DFT results

[SG4] Ga3AlP3Sb (R3m): hole mass (harmonic mean over directions) = 0.182 m_e
[MACE-MPA-0 (machine-learned potential)] K2Li2ThO4 (#12): shear modulus (Hill average) = 22.93 GPa, Young's modulus (Hill average) = 58.71 GPa, Poisson's ratio (Hill average) = 0.280, longitudinal speed of sound in a polycrystal = 4.128 km/s, transverse speed of sound in a polycrystal = 2.280 km/s, elastic Debye temperature = 298.7 K
[PBEsol+SOC] Mn2InGe (P4/mmm): calculated band gap = 0.00 eV
[r²SCAN] SrCuTeF (#129), uniaxially strained by -1.2% along [100]: volume = 20.6 Å³/atom
[HSE06] CsKIn2O2 (#8): calculated band gap = 1.26 eV
[PET-OMat-S (machine-learned potential)] ScY2N3 (#71): lowest optical phonon at the zone centre (negative if imaginary) = -66.68 cm⁻¹
[PBEsol] PtPd2Si2 (P4/mbm): bulk modulus = 200 GPa
[PBEsol] AlRh (Cmmm): density of states within about 0.4 eV of the Fermi level = 0.340 states/eV per atom, Drude plasma energy (mean over directions) = 4.898 eV, resistivity times mean free path, ρλ (mean over directions) = 17.06 10⁻¹⁶ Ω m²
[r²SCAN] Sc2InAlN4 (#6), uniaxially strained by -1% along [010] (remark: without LO-TO splitting): highest zone-center phonon frequency = 681 cm-1
[EV93] YSc2AlN4 (#160): calculated smallest direct gap = 1.524 eV
[PBEsol] Nb4VCrC2N4 (#8), (100) biaxial strain, ε = +1.5%: density of states within about 0.4 eV of the Fermi level = 0.400 states/eV per atom, energy relative to the unstrained cell = 9.556 meV/atom, mean in-plane stress, positive in tension = 10.01 GPa
[PBEsol] SnPbGe2 (Pmc21): density of states within about 0.2 eV of the Fermi level = 0.099 states/eV per atom
[Stillinger-Weber (force field)] wurtzite CdS, uniaxially strained by -2.25% along [1-100]: energy relative to the unstrained cell = 4.202 meV/atom, uniaxial stress, positive in tension = -2.410 GPa
[PBEsol] BaCu2In (#166): volume = 24.2 Å³/atom
[PBEsol] Al2In2NAsSb2 (#42) (remark: without LO-TO splitting): highest zone-center phonon frequency = 616 cm-1
[r2SCAN+D3(BJ)] Zr3S3Se2Te (P3m1) (remark: without LO-TO splitting): highest zone-center phonon frequency = 331 cm-1
[MEAM (force field)] Pt2Mo-type VNi2 (Immm), +0.8% biaxial strain in the (010) plane (remark: doubtful: it relaxed to a cell whose proportions differ from the given one's by over 8%): energy relative to the unstrained cell = 2.409 meV/atom, mean in-plane stress, positive in tension = 3.885 GPa
[PBE0] BaGa2SeSTe2 (#40) (remark: doubtful: it includes the strain energy of another functional's geometry): energy of mixing from BaGa2Se2Te2 and BaGa2S2Te2 in the Cccm structure = 0.982 meV/atom
[DSH] LiTiRhSi (#216): calculated smallest direct gap = 2.217 eV
[HSE06] Ga2Al3N5 (#44): calculated band gap = 4.19 eV; vs expt.: Al0.6Ga0.4N (alloy, wurtzite, P63mc): band gap 4.72 eV (film, 295 K, optical transmission)
[BEEF-vdW] BiSAt (#11), uniaxially strained by +1.5% along [100]: volume = 41.1 Å³/atom
[SG4] RbLi2YCl6 (#148): volume = 28.9 Å³/atom
[LDA] IrAuSn4 (P4/mmm): density of states within about 0.2 eV of the Fermi level = 0.399 states/eV per atom
[HSE06] Au2ZnSiS4 (#31), -3.6% (001) biaxial strain, out-of-plane dimension fixed: calculated band gap = 2.31 eV